## Ba2SnTe4 [P21/c, No. 14]
r²SCAN+rVV10 results
volume: 39.1 Å³ per atom

## Y4MgRuZn2 [R-3m, No. 166]
r2SCAN results
volume: 22.8 Å³ per atom

## Sc4Sn2CN [P-3m1, No. 164]
r2SCAN results
volume: 17.6 Å³ per atom

## Mg2PSe [R3m]
r2SCAN results
volume: 19.6 Å³ per atom

## Li3CuO2F2 [Cmmm, No. 65]
r2SCAN results
volume: 8.6 Å³ per atom

## NiRhAs [Pnma]
r2SCAN results
volume: 13.1 Å³ per atom
measured: NiRhAs (P4/nmm): volume 13.05 Å³/atom (diffraction)

## NiAuSn2 [P-3m1, No. 164]
r2SCAN results
volume: 19.5 Å³ per atom

## Ag6Ga2Al3 [R-3m, No. 166]
r2SCAN results
volume: 16.7 Å³ per atom